crystal, space group, case, lab value, method, remark, result
GeRu4SnZn2, "P4/mmm, tetragonal", 1/1 superlattice, -, BLYP, -, E_form 0.10 eV per atom
AsBrCd2, -, "freestanding sheet, 180°-twisted bilayer, Cd-on-Br stacking", -, SevenNet-l3i5+D3(BJ) (machine-learned potential), -, bilayer E_bind per unit area 0.240 J/m^2
TaW3, "R-3m, rhombohedral", -, -, EAM (force field), -, volume 16.3 Å³ per atom
AlIr2MgY2, "Pmma, orthorhombic", 1/1 superlattice, -, PBEsol, -, crystal density 9.152 g/cm3; mean nearest-neighbour distance 2.755 Å; unit-cell edge length a 5.389 Å; b-axis lattice constant 5.703 Å; lattice constant c 7.245 Å; mean separation ⟨d⟩ between aluminum and its 6 closest neighbors 2.645 Å
MoSTe, -, "freestanding sheet, bilayer, 0° twist, S at the hollow site", -, PBE+D3(BJ), doubtful, work function Φ 3.30 eV
CoPd3SSeTe2, "P3m1, trigonal", 1/1 superlattice, -, PBE, -, crystal density 8.164 g/cm3; mean nearest-neighbour distance 2.612 Å; unit-cell edge length a 3.918 Å; lattice constant c 11.39 Å; mean separation ⟨d⟩ between selenium and its 6 closest neighbors 2.694 Å; mean separation ⟨d⟩ between sulfur and its 6 closest neighbors 2.632 Å
In6N2P2SbAs, P3m1, 1 + 1 superlattice, -, PBE, -, crystal density 5.482 g/cm3; mean nearest-neighbour distance 2.414 Å; unit-cell edge length a 4.075 Å; lattice constant c 20.54 Å; mean separation ⟨d⟩ between arsenic and its 4 closest neighbors 2.611 Å
CHfNZr, "C2/m, monoclinic", 1/1 superlattice, -, PET-MAD-S 1.6 (machine-learned potential), -, E_form -1.59 eV per atom
As2Mg3P2Sb2, "P-42m, tetragonal", 2/2 superlattice, -, PBEsol, -, E_form -0.09 eV per atom
FePdPt2, P4/mmm, -, -, WC, -, net spin moment 1.10 μB per atom
CdHg2Mg2Te6Zn, "Pmn21, orthorhombic", 2/2 superlattice, -, PBEsol, -, computed band gap 0.62 eV
BiSSbTe2, -, "freestanding sheet, two monolayers stacked with a 180° twist, tellurium above tellurium", -, r2SCAN+D3(BJ), -, bilayer E_bind per unit area 0.313 J/m^2
NbNi3, "Pmmn, orthorhombic", -, -, WC, -, D(E) averaged from about 0.4 eV below to about 0.4 eV above EF 0.695 states/eV per atom
Cu3IrNi2, "P3m1, trigonal", -, -, AM05, -, D(E) averaged from about 0.4 eV below to about 0.4 eV above EF 1.022 states/eV per atom; spin polarisation of the electronic states near the Fermi level -26.79 %; highest spin moment of any atom 0.627 μB
CoNiTa4, "P4/nmm, tetragonal", 2/2 superlattice, -, PBE, doubtful: it includes the strain energy of another functional's geometry, E_form 0.30 eV per atom
NiRuSi4, P4/nmm, 2 + 2 superlattice, -, PBE, -, D(E) averaged from about 0.4 eV below to about 0.4 eV above EF 0.358 states/eV per atom
SnBiSbTe4, -, "sheet, two layers, parallel, Te over a deeper Te", -, rev-vdW-DF2, doubtful, bilayer E_bind per unit area 0.339 J/m^2
LiScSeS, P-6m2, 3 + 3 superlattice, -, PBEsol, -, harmonic average of the effective mass of holes over crystal directions 0.696 m₀
Ga2SSe, -, "freestanding sheet, 180°-twisted bilayer, S-on-Ga stacking", -, PBE+D3(BJ), doubtful, electron affinity χ 3.73 eV
SnO2 (tin dioxide), -, "freestanding sheet, bilayer, parallel stacking, O over O", -, HSEsol, -, computed lowest direct band-gap energy E_dir 4.354 eV
HgSSeZn, "P3m1, trigonal", -, -, LDA, -, volume 23.2 Å³ per atom
Ge2PbSi, "R3m, rhombohedral", -, -, PET-OMAD-S (machine-learned potential), -, volume 26.1 Å³ per atom
LiSc, "P4/mmm, tetragonal", 3/3 superlattice, -, LAK, -, D(E) averaged from about 0.4 eV below to about 0.4 eV above EF 1.063 states/eV per atom
SSeZn2, "Pmn21, orthorhombic", -, -, Stillinger-Weber (force field), -, volume 21.4 Å³ per atom
IrNb3, "Pm-3n, cubic", -, -, LDA, -, E_form -0.40 eV per atom
NbNBr, -, "sheet, two layers, turned 180°, Br over Br", -, PBE+D3(BJ), -, unit-cell edge length a 3.305 Å; mean nearest-neighbour distance 2.278 Å; vertical height h between the lowest and highest atoms 8.241 Å; center-to-center interlayer distance 5.526 Å
CdCl6Cs2Pb, "Fm-3m, cubic", -, -, PET-OMAD-S (machine-learned potential), -, volume 31.6 Å³ per atom
vanadium dioxide(R), -, -, volume 9.77 Å³/atom (diffraction), PBEsol, -, volume 9.6 Å³ per atom
AlGaIn2O6, "R3, rhombohedral", -, -, MACE-MPA-0 (machine-learned potential), -, shear modulus (VRH average) 81.32 GPa; isotropic Young's modulus in the Voigt–Reuss–Hill (VRH) scheme 210.1 GPa; C11 320.3 GPa; C12 146.1 GPa; C13 91.98 GPa; C33 241.4 GPa
CHf3N2SiZr, "Pm, monoclinic", 1/1 superlattice, -, PBEsol, -, mean separation ⟨d⟩ between carbon and its 6 closest neighbors 2.368 Å; mean separation ⟨d⟩ between silicon and its 6 closest neighbors 2.509 Å
HfMoN2, "P-3m1, trigonal", -, -, PBE, -, volume 11.0 Å³ per atom
antifluorite Mg2Ge, Fm-3m, -, "band gap 0.57 eV (0 K, indirect)", HSE06, -, computed band gap 0.53 eV